[DFT (PBEsol)] trigonal Mg₃Pd₄Al₂ in P3̄m1: volume per atom = 15.3 Å³/atom
[rVV10] triclinic C₁₂H₁₄N₄O₆Hg in P1̄: volume per atom = 9.7 Å³/atom
[PET-OMAD-S (machine-learned potential)] tetragonal CdSn₄Se₅ in I4/m, -0.75% biaxial strain in the (001) plane: volume per atom = 25.2 Å³/atom
[MACE-MPA-0 (machine-learned potential)] Nb5Si3 in I4/mcm, -1.2% biaxial strain in the (110) plane: volume per atom = 15.9 Å³/atom [experiment: unstrained Nb5Si3 (I4/mcm): volume = 16.03 Å³/atom (diffraction)]
[DFT (PBEsol)] orthorhombic In₃Al₂N₄As in Imm2, -0.8% biaxial strain in the (001) plane: volume per atom = 15.3 Å³/atom
[HSE06+D3(BJ)] 6R-TaSe2 in R3m, at 4.5 GPa: volume per atom = 18.9 Å³/atom [experiment: TaSe2 (P63/mmc) at ambient pressure: volume = 21.75 Å³/atom (diffraction)]
[rev-vdW-DF2] trigonal SnW₂Se₈ in P3̄m1: volume per atom = 29.5 Å³/atom
[DFT (r2SCAN)] tetragonal Ti₂Co₅NiAl₄ in I4/mmm: volume per atom = 11.9 Å³/atom